DFT results

When ZnS [P63mc] (under an applied pressure of 2.5 GPa) is calculated with MACE-MPA-0 (machine-learned potential), the mean atomic volume is 19.6 Å3/atom. Measurements on ZnS (4-layer polytype, P63mc) at ambient pressure find a volume of 19.81 Å³/atom (diffraction).

When C24H56BiI9N4 [P-1] (ε = +3% along [010], all other strain components zero) is calculated with HSE06, the nearest-neighbor distance averaged over all atoms is 1.271 Å, the minimum first-shell distance around C is 1.089 Å and the maximum distance from C to its first-shell neighbors is 1.097 Å.

We ran r2SCAN+D3(BJ) on Nb2Mo3Se10 [Cm] and found that its mean atomic volume is 20.9 Å3/atom.

We ran PET-OMat-S (machine-learned potential) on SnSi2O6 [C222] (at 5 GPa) and found that its mean atomic volume is 15.5 Å3/atom.

When GaBr2 [C2/m] (under an applied pressure of 6 GPa) is calculated with r2SCAN+rVV10, the maximum distance from Br to its first-shell neighbors is 2.419 Å and the (V − V0)/V0 is -17.78 %.

We ran PET-OMat-S (machine-learned potential) on In4GaPSb4 [R3m] and found that its C44 is 17.34 GPa, its Poisson's ratio (Hill) is 0.296, its empirically predicted hardness HV is 2.806 GPa, its isotropic aggregate VP is 3.511 km s⁻¹, its polycrystalline transverse sound velocity is 1.890 km s⁻¹ and its elastic Debye temperature θD is 195.0 K.

We ran MACE-MPA-0 (machine-learned potential) on BaBiSe3 [P-1] and found that its mean atomic volume is 32.9 Å3/atom. As measured, BaBiSe3 (P212121) has a volume of 30.14 Å³/atom (diffraction).

We ran r2SCAN on TlMn3F7 [Imma] and found that its maximum atom-resolved spin moment is 4.620 Bohr magnetons.

When Ba3ScPt4 [P4/mmm] is calculated with r2SCAN, the formation energy from the elements is -0.85 eV/atom.

We ran SevenNet-0 (machine-learned potential) on CsKSe [P4/nmm] and found that its bulk elastic modulus is 14 GPa.

We ran optB88-vdW on MoCu3 [Pm-3n] and found that its total magnetic moment per atom is 0.66 Bohr magnetons per atom.

When Pd4PtSe [C2/m] is calculated with MGGAC, the density of states N(E) averaged over approximately EF ± 0.2 eV is 0.680 states/eV per atom.

When Sc2Au2Zn3 [C2/m] (+1.2% (100) biaxial strain) is calculated with PET-OMAD-S (machine-learned potential), the strain energy per atom is 2.141 meV atom⁻¹ and the mean in-plane normal stress in the tension-positive convention is 1.652 GPa.

When Hf2TiVO8 [Pmm2] is calculated with SCAN, the density of states N(E) averaged over approximately EF ± 0.4 eV is 0.123 states/eV per atom, the spin polarization near the Fermi level is 99.49 % and the maximum atom-resolved spin moment is 1.031 Bohr magnetons.

We ran PBEsol on MnRu2PtNi4 [P4/mmm] (using the MnCo2PtNi4 cell parameters) and found that its calculated bandgap is 0.00 eV.

When CdSnO3 [R-3c] is calculated with LAK, the harmonic mean of the directional hole effective masses is 2.167 m_0 and the median energy of optical excitations is 9.165 eV.